First-principles data

SSe₂TeZn₄ in C2, No. 5 was studied in PBEsol, where its calculated band-gap energy equals 1.1 eV.

HfTi3O8 in Cm was studied in WC, where its calculated band-gap energy equals 2.9 eV.

Within HSE06@PBE, perovskite F₃KMg in Pm3̄m, No. 221 is found to have a calculated band-gap energy of 9.6 eV.

Within PBEsol, SnGe3O8 in Cmmm (-4.5% uniaxial strain along [001]) is found to have a calculated band-gap energy of 1.0 eV.

Pb₂SSe in R3̄m, No. 166 was studied in HSE06, where its calculated band-gap energy equals 0.9 eV. Measurements on PbS0.5Se0.5 (alloy, Fm-3m) find a band gap of 0.33 eV (300 K).

wurtzite CdSe in P6₃mc, No. 186 was studied in HSE06@PBE, where its calculated band-gap energy equals 1.4 eV. Experiment gives it a band gap of 1.74 eV (hexagonal).

Within PBEsol, Cu₂O₄SnZn in P3̄m1, No. 164 (biaxial ε∥ = +0.75%, (0001) plane) is found to have a calculated band-gap energy of 0.0 eV.

O₆Pb₂TiZr in P4/mmm, No. 123 was studied in HSE06, where its calculated band-gap energy equals 2.9 eV.

Within r2SCAN, GeMn₃Ni₃P₂ in P6̄, No. 174 is found to have a calculated band-gap energy of 0.0 eV.

Cd3ZnO4 in Pmm2 was studied in PBEsol, where its calculated band-gap energy equals 0.0 eV. In experiments on Cd3ZnO4 (alloy, Fm-3m), the optical gap is 2.8 eV.

Within PBEsol, Mo3O in P-31c (at 3 GPa) is found to have a calculated band-gap energy of 0.0 eV.

Al₅As₆In in Cm, No. 8 was studied in PW91, where its calculated band-gap energy equals 1.4 eV.

AsB₂GaN₂ in P3m1, No. 156 (at 5 gigapascals) was studied in PBE, where its calculated band-gap energy equals 0.0 eV.

Within PBEsol, ClHLi₂O in Pnma, No. 62 is found to have a calculated band-gap energy of 5.2 eV.

TaMo3S8 in Imm2 (+1% uniaxial strain along [001], other dimensions held) was studied in PBE+D3(BJ), where its calculated band-gap energy equals 0.0 eV.

LiTl2InF6 in Fm-3m (+2% uniaxial strain along [001]) was studied in PBE0@PBE, where its calculated band-gap energy equals 6.0 eV.

Ag5Zn8 in I-43m (+3% uniaxial strain along [111]) was studied in PBE, where its calculated band-gap energy equals 0.0 eV. Experiment gives unstrained Ag5Zn8 (I-43m) a band gap of 0 eV (metallic, no gap).

Within HSE06@PBE, GaN in P6₃/mmc, No. 194 is found to have a calculated band-gap energy of 2.3 eV. Experiment gives GaN (wurtzite) a band gap of 3.5 eV (direct, T up to about 10 K).

B₂Mo in P6₃/mmc, No. 194 (at 8 gigapascals) was studied in rev-vdW-DF2, where its calculated band-gap energy equals 0.0 eV. In experiments on B2Mo (hexagonal, P6/mmm) at ambient pressure, the band gap is 0 eV (metallic, no gap).

Within PBE, O₆Pb₂SnTi in P4mm, No. 99 is found to have a calculated band-gap energy of 1.1 eV.

Within HSE06, AuGaS₂ in P3m1, No. 156 is found to have a calculated band-gap energy of 0.0 eV.

Within PBE, Cd5ZnS5Se in P3m1 (at 0.5 GPa) is found to have a calculated band-gap energy of 0.7 eV.

Within PBE+D3(BJ), AlB₃N₄ in C2/m, No. 12 is found to have a calculated band-gap energy of 2.0 eV.

Within HSE06@PBE, Ge4SSe3 in Pm (-1.6% biaxial strain in the (001) plane) is found to have a calculated band-gap energy of 0.9 eV. Experimentally, GeS0.25Se0.75 (alloy, Pnma) has a band gap of 1.27 eV (nanostructure, diffuse reflectance).